First-principles data

According to r²SCAN+D4, rock-salt europium sulphide has an a of 5.850 angstrom. When EuS (Fm-3m) is measured, a = 5.968 Å (rocksalt, 298.15 K).